Q: What does r2SCAN+rVV10 give for Ag<sub>2</sub>ZnBr<sub>2</sub>Cl<sub>2</sub> [No. 31]?
A: The volume is 25.9 Å³/atom.

Q: What does r²SCAN give for Ho4PbC3 [P63/mmc]?
A: The volume is 19.4 Å³/atom.

Task: estimate the r2SCAN+rVV10 result for La<sub>4</sub>O<sub>4</sub>Se<sub>2</sub>S [No. 38].
Answer: volume 20.4 Å³/atom

Q: What does r²SCAN give for CsMn(CN)<sub>3</sub> [No. 225]?
A: The volume is 15.9 Å³/atom.
When it is measured, the volume is 18.64 Å³/atom (293 K, diffraction).

Task: estimate the r²SCAN result for pyrochlore Mn<sub>2</sub>Sc<sub>2</sub>O<sub>7</sub>.
Answer: volume 10.0 Å³/atom

Task: estimate the r²SCAN result for TlNbTeO<sub>6</sub> [No. 46].
Answer: volume 15.3 Å³/atom

Q: What does r2SCAN+rVV10 give for Na5Tm4Si4O16F [I-4]?
A: The volume is 11.5 Å³/atom.

Task: estimate the r2SCAN+U result for Na<sub>2</sub>CoGeO<sub>4</sub> [No. 31].
Answer: volume 13.3 Å³/atom
In experiments on Na2CoGeO4 (Pc), the volume is 13.38 Å³/atom (diffraction).

Task: estimate the r2SCAN+U result for FeV<sub>2</sub>O<sub>6</sub> [No. 12].
Answer: volume 11.3 Å³/atom

Q: What does HSEsol give for CuGaTeS [No. 24]?
A: The volume is 22.2 Å³/atom.

Task: estimate the r2SCAN+rVV10 result for Ba<sub>3</sub>Zn<sub>2</sub>Ga<sub>4</sub> [No. 187].
Answer: volume 28.2 Å³/atom

Q: What does HSE06 give for Ca<sub>3</sub>Al<sub>2</sub>O<sub>6</sub> [No. 148]?
A: The volume is 13.7 Å³/atom.
As measured, Ca3Al2O6 (Pm-3m) has a volume of 13.43 Å³/atom (diffraction).

Q: What does r2SCANh give for Ag<sub>2</sub>CdO<sub>4</sub> [No. 141]?
A: The volume is 14.3 Å³/atom.

Q: What does HSE06 give for Ca<sub>10</sub>InNb<sub>5</sub>O<sub>24</sub> [No. 1]?
A: The volume is 12.7 Å³/atom.

Q: What does r2SCAN+rVV10 give for CsAg6Cl12 [R-3]?
A: The volume is 24.4 Å³/atom.

Q: What does r2SCAN+rVV10 give for Mo2O3 [R-3c]?
A: The volume is 10.4 Å³/atom.